Calculated properties

CaCdSe2 [P-4m2] by r2SCAN+rVV10 => theoretical VBM–CBM gap 2.04 eV
silver(I) sulfide (Ag2S) [Cmcm] by HSE06 => atomic volume 22.4 Å^3/atom; vs measured: Ag2S (P21/c): volume = 18.95 Å³/atom (diffraction)
chalcopyrite ZnGeAs2 [I-42d], wavelength: 940, thickness: 600, diameter: 5, bias: 1.2, gap: HSE06, bands: hse06, shift: 0.1 by AMSET (on HSE06's bands) (remark: with an input set by hand) => electron mobility in the photodiode 10317.6 cm² V⁻¹ s⁻¹, hole drift mobility in the photodiode 685.9 cm² V⁻¹ s⁻¹
chalcopyrite magnesium silicon arsenide [I-42d] by r2SCAN+rVV10 => formation enthalpy -0.41 eV atom⁻¹
Ta3Zn [Fm-3m] by r2SCAN => density ρ 14.78 g/cm³, energy relative to competing phases 219 meV/atom, E_coh 6.19 eV atom⁻¹, Fermi-level density of states 0.90 per eV per atom
Cu3ScS3 [R-3] by HSE06 with independent particles, at long wavelengths => zero-frequency IPA birefringence from the HSE06 band structure 0.145, independent-particle refractive index n(λ → ∞) from the HSE06 band structure 2.83
Heusler Co2VAl by r2SCAN => incompressibility 206 GPa
Mg16InAl12 [I-43m] by PBEsol => ρph(300 K) along the most conductive axis 16.84 μΩ cm, electrical resistivity anisotropy ratio (max/min) 1.00, phonon-limited electrical resistivity at 77 K from the Ziman formula 2.26 μΩ cm, phonon-limited temperature coefficient of resistivity α (300 K) 0.376 % per K, Drude transport lifetime τtr at T = 300 K 15.4 fs, ħω_p (PBEsol) 4.35 eV
CaRhAl [Pnma] by r2SCAN => shear modulus 29 GPa, Young's modulus of elasticity 78 GPa
Pb4Hf3TeO13 [R3m] by r2SCAN => formation enthalpy -2.36 eV atom⁻¹
Hf2ZrGe2 [P4/mbm] by the bands' velocities (r2SCAN, with PBEsol's spin-orbit correction) => plasma frequency (r2SCAN, with any SOC correction) 3.44 eV
Ni3Sn-type La3Al [P63/mmc], (10-10) surface by r2SCAN => specific surface energy 0.79 J m-2